First-principles data

Calculations on Bi2TeO6 (#148) with MACE-MPA-0 (machine-learned potential) yield a lowest Γ-point phonon frequency excluding acoustic modes (imaginary reported as negative) of 93.56 cm⁻¹.
In the lab, C (diamond, Fd-3m) shows a bulk modulus of 442 GPa (ultrasonic measurement). Calculations on 4H diamond (C) with PET-OMAD-S (machine-learned potential) yield a compression modulus of 427 GPa.